Computed values

GeMgN2 (R-3m), (0001) in-plane biaxial strain of +3%; PW91; calculated band gap 1.74 eV; vs expt.: GeMgN2 (Pna21): band gap = 4.28 eV (film, optical transmittance)
AlN4ScY2 (Cmmm); PBE0; calculated band gap 2.16 eV
hexagonal La2O2S (P-3m1), +4.5% biaxial strain in the (0001) plane, other dimensions held; DFT (LDA); calculated band gap 2.72 eV
GaAlAs2 (R-3m); DFT (LDA); calculated band gap 0.00 eV
hexagonal B2Mg, (11-20) in-plane biaxial strain of -2.4%; DFT-r2SCAN; calculated band gap 0.00 eV; vs expt.: unstrained B2Mg (P6/mmm): band gap = 0 eV (a metal, no gap)
rock-salt LiCl (Fm-3m); HSE06@PBE; calculated band gap 7.76 eV; vs expt.: band gap = 9.4 eV (rock salt, mostly low-temperature values)
zinc-blende AlP (F-43m), (001) in-plane biaxial strain of -1.2%; GW (G0W0@PBE); calculated band gap 2.20 eV; vs expt.: unstrained AlP (F-43m): band gap = 2.45 eV (300 K)
TiSiC2 (P3m1); PBE0; calculated band gap 2.32 eV
MgAgAs-type GePtTi, external pressure of 3 GPa; DFT-PBEsol; calculated band gap 0.90 eV
Cd2SSe (P-4m2); DFT-PBE; calculated band gap 0.68 eV
LiN3 (R-3m); DFT-PBEsol; calculated band gap 3.59 eV
RbS2Y (R-3m); GW (G0W0@PBE); calculated band gap 3.68 eV; vs expt.: RbS2Y (R-3m): band gap = 4.04 eV (doped, band edge in photoluminescence excitation)